Computed values

## CrSCl (#156)
HLE17 results
magnetic moment per atom: 1.00 Bohr magnetons per atom

## Ni4Fe3Cr2 (#12)
r2SCAN results
remark: doubtful
magnetic moment per atom: 0.56 Bohr magnetons per atom

## Sc4CoAg3 (P4/mmm)
PBEsol results
magnetic moment per atom: 0.05 Bohr magnetons per atom

## In2Ni2Eu (#12)
PBEsol results
magnetic moment per atom: 1.37 Bohr magnetons per atom

## PuK2Cl6 (#164)
HISS results
magnetic moment per atom: 0.44 Bohr magnetons per atom

## Co5RhPt2 (P3m1)
r2SCAN results
magnetic moment per atom: 1.36 Bohr magnetons per atom

## Cd2Pt3Fe (#123), lattice parameters set to FePt3Zn2 values
LDA results
magnetic moment per atom: 0.55 Bohr magnetons per atom

## RaMnTeO6 (P312)
PBEsol+SOC results
magnetic moment per atom: 0.33 Bohr magnetons per atom

## NiKCs2F6 (#225)
TM results
magnetic moment per atom: 0.10 Bohr magnetons per atom

## MnRh5 (#123)
r2SCAN results
magnetic moment per atom: 0.00 Bohr magnetons per atom

## Ti2FeS4 (#227)
PBEsol results
magnetic moment per atom: 0.00 Bohr magnetons per atom

## R-phase FeBiO3, +3.6% [0001]/[11-20] shear strain
PBEsol results
magnetic moment per atom: 0.00 Bohr magnetons per atom
experiment: FeBiO3 (perovskite): saturation moment per atom = 0.01 μB (in a saturating field, 5 K, weak ferromagnetism of canted antiferromagnet, epitaxial film, SQUID magnetometry)

## ScGdY2S6 (#12)
PBEsol results
magnetic moment per atom: 0.70 Bohr magnetons per atom

## CuS2C2O6H6 (P-1)
r²SCAN+D3(BJ) results
magnetic moment per atom: 0.06 Bohr magnetons per atom

## CrV2ZrC4 (#160)
PBEsol results
magnetic moment per atom: 0.13 Bohr magnetons per atom

## MnPd8 (#139)
HSE03 results
magnetic moment per atom: 0.80 Bohr magnetons per atom

## Mn2BaGe2 (#139), ferromagnetic configuration
vdW-DF2 results
magnetic moment per atom: 0.91 Bohr magnetons per atom

## GaMnPd2 (#225), lattice parameters set to Co2MnGa values
rVV10 results
magnetic moment per atom: 0.92 Bohr magnetons per atom

## MnB4 (#71), biaxial ε∥ = +1%, (001) plane
OFR2 results
magnetic moment per atom: 0.12 Bohr magnetons per atom

## FeGe2 (#123), ferromagnetic configuration
PBEsol results
magnetic moment per atom: 0.05 Bohr magnetons per atom

## AgUSi (#194)
WC results
magnetic moment per atom: 0.77 Bohr magnetons per atom

## D022 Pt3V, (001)-plane biaxial strain: +2.4%, cell clamped out of plane
PBEsol results
magnetic moment per atom: 0.12 Bohr magnetons per atom
experiment: unstrained Pt3V (I4/mmm): saturation moment per atom = 0.025 μB (4.2 K, high-field magnetization to 150 kOe)

## MnUBa2S6 (#225), +1.5% strain along [110], no Poisson relaxation
r2SCAN results
magnetic moment per atom: 0.50 Bohr magnetons per atom

## CoCdF5 (#71), ferromagnetic configuration
LDA results
magnetic moment per atom: 0.56 Bohr magnetons per atom